Calculated properties

Within LDA, the (0 0 1) surface plane of beta-Co (19.3 Å film) (remark: doubtful: it includes the strain energy of another functional's geometry) is found to have a surface energy γ of 3.20 J m⁻². Measurements on Co (Fm-3m) find a mean surface energy of 1.95 J/m² (solid at melting point).
The (11-20) surface plane of ordered Ga0.8Al0.2As (space group Cm) (4.0 Å film) was studied in SevenNet-0+D3(BJ) (machine-learned potential), where its surface energy γ equals 0.67 J m⁻².
A two-dimensional crystal of indium telluride InTe (space group R3m) (2 layers) was studied in PET-OMat-S+D3(BJ) (machine-learned potential), where its cleavage energy equals 0.32 J m⁻².
Within LDA, a neutral N vacancy (site 1 of 6) in HfZrN2 (space group Pm) (24-atom cell, from the pure elements) (remark: doubtful: it includes the strain energy of another functional's geometry) is found to have a defect formation energy of 4.55 eV.
Within WC, the Pd-Pt-Ga compound Pd3Pt3Ga2 (space group Fmmm) (remark: doubtful) is found to have an electronic density of states near the Fermi level (within about 0.4 eV) of 0.725 states/eV per atom.
The (1 1 0) surface plane of Fe-Co-Pd compound Fe2CoPd (space group P4/mmm) (7.8 Å film) was studied in PBE, where its mean nearest-neighbour distance equals 2.459 Å, its height difference between the highest and lowest nuclei in the film equals 5.900 Å and its minimum nearest-neighbour distance equals 2.377 Å.
M-type LuTaO4 (space group C2/c) was studied in HSE06@PBE, where its calculated largest spacing between adjacent energy levels near the Fermi level equals 5.924 eV and its calculated HOMO-LUMO gap equals 5.924 eV.
the cesium silver gallium fluoride Cs2AgGaF6 (space group Fm-3m) was studied in PBE, where its calculated minimum vertical band gap equals 2.662 eV.
Within PBEsol, the sodium tin oxide Na4SnO3 (space group Cc) is found to have a formation energy per atom of -1.44 eV per atom.
Within PBE0, ordered Sn0.25Ge0.25Si0.5O2 (space group Immm) is found to have a calculated E_gap of 5.30 eV.
rock-salt YSe was studied in PBE (remark: doubtful), where its electronic density of states near the Fermi level (within about 0.4 eV) equals 0.434 states/eV per atom.
In_Ge (next to 1 Ge and 3 Sn) in SnGeSi (space group P3m1) (1 in 8) was studied in PBEsol+D3(BJ) (remark: doubtful: it includes the strain energy of another functional's geometry), where its substitutional energy equals 0.68 eV.
Within rev-vdW-DF2, the tin bromide SnBr2 (space group Pnma) is found to have a lattice parameter a of 8.466 Å, a cell parameter along the b axis of 4.201 Å and a unit cell dimension c of 10.46 Å. In the lab, it shows a = 8.394, b = 4.237, c = 10.525 Å (X-ray powder diffraction, on the paper's own axes).
Within r²SCAN, Sn2GeHfO8 (space group Pmmm) is found to have a cell volume per atom of 11.6 Å³/atom.
ordered Hf0.5Ti0.5Se2 (space group C2/m) was studied in PBE+D3(BJ), where its cell volume per atom equals 22.4 Å³/atom.
Within BLYP, ordered K0.5Na0.5TaO3 (space group R3) is found to have a cell volume per atom of 15.0 Å³/atom.
CSi3 (space group P3m1) was studied in PET-OMAD-S (machine-learned potential), where its cell volume per atom equals 14.5 Å³/atom.
Within PBE, neutral V_Ir in iridium platinum silicide IrPt3Si4 (space group Pm) (32-atom cell, from the pure elements) is found to have a defect formation energy of 1.90 eV.
ordered AlP0.5As0.5 (space group R3m) was studied in revTPSS, where its hole effective mass mh* harmonically averaged over directions equals 0.324 m₀.
C_N (next to 2 Al and 4 Sc) in ordered Al0.2Sc0.8N (space group I4/m) (1 in 15) was studied in MACE-MPA-0 (machine-learned potential), where its substitutional energy equals 3.45 eV.
Within PBE, a two-dimensional crystal of SnGeH (with Cl for the outermost H) is found to have a work function φ of 5.89 eV.
Pb3MgNb2O9 (space group P-3m1) was studied in PW91 (remark: doubtful: it includes the strain energy of another functional's geometry), where its formation energy per atom equals -2.13 eV per atom.
HfSiO4 (space group P2/c) was studied in PBEsol, where its mass density equals 6.767 g/cc, its mean nearest-neighbour distance equals 1.817 Å, its lattice parameter a equals 5.274 Å, its cell parameter along the b axis equals 5.336 Å, its unit cell dimension c equals 5.325 Å and its conventional unit cell angle β equals 117.6 °. In the lab, HfSiO4 (hafnon (zircon type), I41/amd) shows a density of 6.97 g/cm³.
The (1 0 0) surface plane of CuLaOS (space group P4/nmm) (4.0 Å film) was studied in PBE, where its VBM depth below vacuum equals 4.25 eV.
Ga substituting for Al (site 3 of 5) in AgAl4 (space group P-6m2) (1 in 32) was studied in PBEsol, where its electronic density of states near the Fermi level (within about 0.4 eV) equals 0.376 states/eV per atom.
The (100) surface of InGaS2 (space group Pmn21) (9.4 Å film) was studied in HSE06@PBE, where its calculated minimum vertical band gap equals 2.136 eV.
Within r²SCAN, the (0 0 1) surface plane of rock-salt AgCl (21.8 Å film) is found to have a VBM depth below vacuum of 5.64 eV. In experiments on AgCl (Fm-3m), the ionisation energy is 7.55 eV (UPS).
the sodium cadmium tin selenide Na2CdSnSe4 (space group C2/m) was studied in PET-OMat-S (machine-learned potential), where its incompressibility equals 35 GPa.
Within PBE, the (0 1 0) surface plane of ordered Ge0.5Si0.5O2 (space group P21/c) (8.7 Å film) is found to have a VBM depth below vacuum of 8.37 eV.
Within PBEsol+D3, the (1 1 0) surface plane of γ-LiBO2 (7.4 Å film) (remark: doubtful: it includes the strain energy of another functional's geometry) is found to have a surface energy γ of 1.36 J m⁻².
The (0001) surface of omega-Zr (space group P6/mmm) (14.5 Å film) was studied in PBEsol, where its mean nearest-neighbour distance equals 2.946 Å, its height difference between the highest and lowest nuclei in the film equals 12.06 Å and its minimum nearest-neighbour distance equals 2.868 Å.
Within PBE, the hafnium zirconium nitride HfZr2N3 (space group I4/mmm) is found to have an electronic density of states near the Fermi level (within about 0.4 eV) of 0.312 states/eV per atom.